Calculated properties

With PBE+D3(BJ), we obtain for α-MgCl2 in R-3m ((0001)-plane biaxial strain: +2.4%) a frequency of the lowest Γ-point optical mode (negative values denote imaginary frequencies) of 153.6 cm⁻¹. Calculations on a 2D sheet of Zr3Cl4F2 (uniaxial strain of +1.5% in the sheet plane, transverse to the shortest primitive vector) with PW91 yield a computed bandgap energy of 1.2 eV. With HSE06 hybrid DFT, we obtain for double perovskite Ba2ScTaO6 in Fm-3m a computed smallest direct gap of 4.675 eV. As measured, it has a band gap of 4.66 eV (powder, diffuse reflectance). Calculations on TiZrCN in P4/mmm (-1.5% uniaxial strain along [100]) with SevenNet-0 (machine-learned potential) yield a strain energy per atom of 2.539 meV per atom and a tension-positive uniaxial stress of -4.709 GPa. Calculations on WVCN in I-4m2 with LAK yield an electronic density of states near the Fermi level (within about 0.2 eV) of 0.644 states/eV per atom, a spin polarization near the Fermi level of 29.25 % and a largest local spin magnetic moment μ_spin of 1.483 Bohr magnetons. Calculations on C in R-3m (-2% biaxial strain in the (0001) plane) with rev-vdW-DF2 (remark: without LO-TO splitting) yield a highest Γ-point phonon frequency of 1698 cm⁻¹. In experiments on unstrained C (diamond, Fd-3m), the highest zone-centre phonon is 1332 cm⁻¹ (single crystal, Raman). With GW (G₀W₀@PBE), we obtain for cubic ordered Ge0.125Si0.875 in P-43m (+2% axial strain along [111] at fixed cross-section) a computed smallest direct gap of 0.818 eV. Calculations on rhombohedral ordered InP0.6As0.4 in R3m (uniaxial strain ε = +0.5% along [0001]) with GFN1-xTB (tight binding) yield a volume of 27 A^3/atom.